DFT results

monoclinic Li$_2$VCrO$_4$ (space group C2/c, monoclinic)
functional: PBE+U
volume: 9.4 Å³ per atom

NiPt3Si4 (space group Pm), +1.2% biaxial strain in the (001) plane
functional: GGA-PBE
volume: 14.8 Å³ per atom

cubic PbGe (space group F$\bar{4}$3m, cubic)
functional: MACE-MPA-0 (machine-learned potential)
volume: 32.1 Å³ per atom

orthorhombic ZrWGe (space group Ima2, orthorhombic)
functional: PET-OMAD-S (machine-learned potential)
volume: 17.0 Å³ per atom

AgInOS (space group P3m1)
functional: PET-OMat-S (machine-learned potential)
volume: 20.2 Å³ per atom

Li4NbO4 (space group I4/m), -1.5% uniaxial strain along [100]
functional: PET-MAD-S 1.6 (machine-learned potential)
volume: 10.5 Å³ per atom

hexagonal Li$_8$GeO$_6$ (space group P6$_3$cm, hexagonal)
functional: PET-OMAD-S (machine-learned potential)
volume: 9.3 Å³ per atom
observed: volume = 9.37 Å³/atom (diffraction)

hexagonal NaLiBa$_6$N$_2$ (space group P$\bar{6}$m2, hexagonal)
functional: MACE-MPA-0 (machine-learned potential)
volume: 43.0 Å³ per atom

hexagonal GeS$_2$ (space group P6$_2$22, hexagonal)
functional: r²SCAN
volume: 29.2 Å³ per atom
observed: GeS2 (I-42d): volume = 22.88 Å³/atom (diffraction)

orthorhombic TiSi$_2$ (space group Immm, orthorhombic)
functional: GGA-PBEsol
volume: 13.8 Å³ per atom
observed: TiSi2 (Fddd): volume = 14.14 Å³/atom (diffraction)

tetragonal Pb$_4$SnS$_3$Te$_2$ (space group I4mm, tetragonal), -1% strain applied along the [110] axis
functional: PET-MAD-S 1.6 (machine-learned potential)
volume: 29.7 Å³ per atom

CuGaTi2O6 (space group R3), +1.6% uniaxial strain along [1-100]
functional: SevenNet-0 (machine-learned potential)
volume: 10.6 Å³ per atom

bcc Li, initialized in the I$\bar{4}$3d phase
functional: r²SCAN
volume: 21.2 Å³ per atom
observed: volume = 21.61 Å³/atom (293 K, diffraction)

tetragonal GaSb (space group I$\bar{4}$m2, tetragonal)
functional: r²SCAN
volume: 23.4 Å³ per atom

rhombohedral SnGe (space group R$\bar{3}$m, rhombohedral), -1.5% isotropic strain within the (0001) plane
functional: MACE-MPA-0 (machine-learned potential)
volume: 28.4 Å³ per atom

trigonal Bi$_5$SbSe$_2$Te$_7$ (space group P3m1, trigonal)
functional: rVV10
volume: 34.4 Å³ per atom

tetragonal RuPt$_4$ (space group I4/mmm, tetragonal), +0.75% isotropic strain within the (001) plane
functional: SevenNet-0 (machine-learned potential)
volume: 15.5 Å³ per atom

cubic double perovskite Sr$_2$GaSbO$_6$, +1% isotropic strain within the (110) plane
functional: PET-MAD-S 1.6+D3(BJ) (machine-learned potential)
volume: 12.3 Å³ per atom

hexagonal Ni$_2$AgIn (space group P$\bar{6}$m2, hexagonal), +3% isotropic strain within the (0001) plane
functional: MACE-MPA-0 (machine-learned potential)
volume: 17.3 Å³ per atom

orthorhombic HfMoCo$_2$Si$_2$ (space group Pmc2$_1$, orthorhombic), +1.5% isotropic strain within the (001) plane
functional: GGA-PBE
volume: 13.7 Å³ per atom

tetragonal HfZr$_2$Nb$_2$N$_5$ (space group I4mm, tetragonal), under 5 GPa
functional: PET-OMAD-S (machine-learned potential)
volume: 11.0 Å³ per atom

bct Sn (space group I4/mmm, tetragonal)
functional: GGA-PBE
remark: doubtful
volume: 27.9 Å³ per atom
observed: volume = 29.51 Å³/atom (diffraction)

orthorhombic Fe$_2$CoNiB$_2$ (space group Fmm2, orthorhombic)
functional: GGA-PBE
volume: 8.9 Å³ per atom

tetragonal BaCuIrAs$_2$ (space group I$\bar{4}$m2, tetragonal)
functional: r²SCAN
volume: 21.5 Å³ per atom

tetragonal MgZnF$_4$ (space group I4$_1$/amd, tetragonal)
functional: GGA-PBE
volume: 10.6 Å³ per atom

cubic Mg$_3$ZnO$_4$ (space group Pm$\bar{3}$m, cubic)
functional: rigid-ion Morse (force field)
volume: 9.4 Å³ per atom

t-Te, +3.6% isotropic strain within the (0001) plane
functional: PET-OMAD-S+D3(BJ) (machine-learned potential)
remark: doubtful: it relaxed to a cell whose proportions differ from the given one's by over 8%
volume: 29.6 Å³ per atom
observed: unstrained Te (P3121): volume = 34.00 Å³/atom (diffraction)

tetragonal Ga$_2$PSb (space group P$\bar{4}$m2, tetragonal)
functional: GGA-PBE
volume: 25.1 Å³ per atom

orthorhombic Mg$_5$ZnO$_6$ (space group Cmmm, orthorhombic), under 8 GPa
functional: GGA-PBEsol
volume: 9.0 Å³ per atom

trigonal TaWSe$_2$Te$_2$ (space group P3m1, trigonal), +2% isotropic strain within the (0001) plane
functional: rev-vdW-DF2
volume: 24.5 Å³ per atom

Ga2NP (space group P-4m2), -3.6% uniaxial strain along [100]
functional: GGA-PBE
volume: 15.7 Å³ per atom

Co3Ni2Si10 (space group C2/m), +2% uniaxial strain along [001]
functional: PET-OMat-S (machine-learned potential)
volume: 13.0 Å³ per atom